| compound | space group | case | theory | remark | result | experiment |
|---|---|---|---|---|---|---|
| Sc2Zr2GeS8 | C2/m, no. 12 | - | DFT-r2SCAN | - | E_f -1.65 eV atom⁻¹ | - |
| PbMo2O5(SeO3)2 | P-1, no. 2 | - | G0W0 with spin-orbit coupling | - | calculated Eg 4.08 eV | - |
| Ta15V2In2 | P4/mmm, no. 123 | - | DFT-r2SCAN | - | mean atomic volume 18.4 Å³ per atom | - |
| Ca4MgS5 | R-3m, no. 166 | - | DFT-HSE06 | - | calculated smallest direct band-gap energy Eg,dir 4.25 eV; density 2.61 g cm⁻³; energy above the lowest-energy combination of other phases 20 meV per atom | - |
| Ir2In2Sn | P63/mmc, no. 194 | - | DFT-r2SCAN | - | E_f -0.15 eV atom⁻¹ | - |
| CrTe3 | P-1, no. 2 | - | r2SCAN+D4 | - | mean atomic volume 29.0 Å³ per atom | - |
| HfTaB4 | Cmcm, no. 63 | - | DFT-r2SCAN | - | bulk elastic modulus 286 GPa | - |
| FeSn2(CN)6 | P-3, no. 147 | - | r2SCAN+rVV10 | - | mean atomic volume 15.3 Å³ per atom | - |
| LiAgGaAlS4 | I-4, no. 82 | substitutional phosphorus impurity at the sulfur site | the study of a defect in HSE06 (with r2SCAN's lattice and size correction) | - | HSE06 donor ionization energy 2.76 eV; HSE06 defect acceptor level above the VBM 1.51 eV; min(ET − EV, EC − ET) for the deepest defect level in HSE06 1.51 eV | - |
| C11b NbSi2 | - | (105) face | DFT-r2SCAN | - | work function φ 4.35 eV | NbSi2 (P6222): work function 4.2 eV |
| Mg3MoO6 | R-3, no. 148 | - | HSEsol | - | net magnetization 0.00 Bohr magnetons per atom | - |
| Al2Si34C35O | Amm2, no. 38 | - | DFT-r2SCAN | - | net magnetization 0.00 Bohr magnetons per atom | - |
| NaMg2Zr2TaN6 | Fddd | (120) surface | DFT-r2SCAN | - | surface energy σ 1.29 J/m² | - |
| La2OsSe | R-3m, no. 166 | - | DFT-r2SCAN | - | bulk elastic modulus 77 GPa | - |
| Nb9C6Sb2 | P-31m, no. 162 | - | DFT-r2SCAN | - | E_f -0.46 eV atom⁻¹ | - |
| BCN | Pm | - | r2SCAN+rVV10 | - | bulk elastic modulus 152 GPa | - |
| ordered SbTe0.5Se2.5 | Cmcm, no. 63 | - | r2SCAN+rVV10 | - | net magnetization 0.00 Bohr magnetons per atom | - |
| olivine-type NaLuSiO4 | - | - | an estimate of Ce³⁺'s light (PBEsol ΔSCF and a learned potential's force constants, scaled to measurement) | - | predicted energy of the 5d–4f luminescence of Ce³⁺ 3.22 eV | - |
| KAcN2H2 | Cm | - | DD-r2SCANH with spin-orbit coupling | - | energy by which the lowest direct gap exceeds the band gap with the DD-r2SCANH functional 0.24 eV | - |
| clinopyroxene ZnSiO3 | C2/c | - | DFT-HSE06 | - | calculated Eg 5.59 eV | - |
| MgBe4Se2S3 | C2, no. 5 | - | a search for surface states (r2SCAN+rVV10) | may differ on a face or cut of like energy | calculated energy depth to which empty surface states extend into the bandgap 0.17 eV; calculated band gap narrowing due to occupied surface states 0.00 eV; calculated total extent of surface states into the band gap 0.17 eV | - |
| Tm2RuAl | P4/mmm, no. 123 | (110) face | DFT-r2SCAN | - | surface energy σ 1.54 J/m² | - |
| MgGaAlSnO6 | Pna21, no. 33 | - | DFT-r2SCAN | - | net magnetization 0.00 Bohr magnetons per atom | - |
| W2RuN | P-6m2, no. 187 | (10-10) face | DFT-r2SCAN | - | surface energy σ 3.16 J/m² | - |
| La2FeO4 | I4/mmm, no. 139 | (116) face | DFT-r2SCAN | - | surface energy σ 0.92 J/m² | - |
| AlRhF6 | R32, no. 155 | - | DFT-HSE06 | - | calculated Eg 3.86 eV | - |
| Be2SiS2Br4 | Fdd2, no. 43 | - | DFT-HSE06 | - | calculated smallest direct band-gap energy Eg,dir 4.83 eV | - |
| CuSb(PO4)2 | C2/m, no. 12 | - | DFT-r2SCAN | - | net magnetization 0.00 Bohr magnetons per atom | - |
| NaTaWO6 | Cc | - | DFT-HSE06 | - | E_f -2.45 eV atom⁻¹ | - |
| Zn8Be8Ge15RuN32 | P-4, no. 81 | (121) face | DFT-r2SCAN | may be polar | surface energy σ 2.39 J/m² | - |
| LaNi2Si2O | I4/mmm, no. 139 | - | DFT-r2SCAN | - | net magnetization 0.00 Bohr magnetons per atom | - |
| NaGeTaO5 | C2/c, no. 15 | - | SCAN | - | E_f -2.48 eV atom⁻¹ | - |